We ran DFT-HSE06 on TlSrPS4 (P21/m) and found that its computed smallest direct gap is 3.28 eV and its computed band-gap energy (incl. SOC) is 3.14 eV.
We ran DFT-HSE06 on orthorhombic Na₂CO₃ (Pmmn, no. 59) and found that its computed smallest direct gap is 5.69 eV.
We ran DFT-HSE06 on double perovskite Ba₂ScSbO₆ and found that its computed smallest direct gap is 5.51 eV, its computed band-gap energy (incl. SOC) is 5.46 eV, its crystal density is 6.47 g/cm³ and its energy relative to the most stable decomposition products is -101 meV per atom. As measured, Ba2ScSbO6 (Fm-3m) has a band gap of 4.2 eV (powder, diffuse reflectance). As measured, Ba2ScSbO6 (tetragonal) has a density of 6.54 g/cm³.
When trigonal SnNb₂O₆ (P3̄1m, no. 162) is calculated with r2SCAN+rVV10, the computed smallest direct gap is 1.64 eV.
We ran DFT-HSE06 on rhombohedral Ge₃As₂Te₆ (R3̄m, no. 166) and found that its computed smallest direct gap is 0.42 eV.
We ran DFT-HSE06 on MgCdTi2O6 (R3) and found that its computed smallest direct gap is 5.07 eV, its crystal density is 4.99 g/cm³ and its energy relative to the most stable decomposition products is 11 meV per atom.
When tetragonal RbSn₂Cl₅ (I4/mcm, no. 140) is calculated with DFT-HSE06, the computed smallest direct gap is 3.88 eV and the computed band-gap energy (incl. SOC) is 3.72 eV.
When KMoO2N (Pbcm) is calculated with DFT-HSE06, the computed smallest direct gap is 3.12 eV.
We ran r2SCAN+rVV10 on orthorhombic ScO(OH) (Cmc2₁, no. 36) and found that its computed smallest direct gap is 4.99 eV.
When rhombohedral Ba(N₃)₂ (R3̄m, no. 166) is calculated with DFT-HSE06, the computed smallest direct gap is 5.29 eV, the crystal density is 2.85 g/cm³ and the energy relative to the most stable decomposition products is 155 meV per atom. Experiment gives Ba(N3)2 (P21/m) a density of 3.22 g/cm³.
We ran DFT-HSE06 on hexagonal HgW₂S₄ (P6̄m2, no. 187) and found that its computed smallest direct gap is 2.25 eV.
We ran HSE06+D3 on monoclinic ZrBr₄ (P2/c, no. 13) and found that its computed smallest direct gap is 3.87 eV, its crystal density is 4.34 g/cm³ and its energy relative to the most stable decomposition products is -166 meV per atom. Experimentally, ZrBr4 (cubic, Pa-3) has a density of 3.98 g/cm³ (298 K).
We ran DFT-HSE06 on chalcopyrite CuGaS₂ and found that its computed smallest direct gap is 2.15 eV, its crystal density is 4.33 g/cm³ and its energy relative to the most stable decomposition products is -103 meV per atom. As measured, it has a band gap of 2.47 eV (295 K, E0(A) transition) and a density of 4.45 g/cm³ (single crystal).
We ran DFT-HSE06 on orthorhombic HfSnO₄ (Pnc2, no. 30) and found that its computed smallest direct gap is 4.84 eV, its crystal density is 8.30 g/cm³ and its energy relative to the most stable decomposition products is 35 meV per atom.
We ran DFT-HSE06 on monoclinic Na₃YF₆ (P2₁, no. 4) and found that its computed smallest direct gap is 8.47 eV.
We ran DFT-HSE06 on SrHBr (P4/nmm) and found that its computed smallest direct gap is 4.79 eV.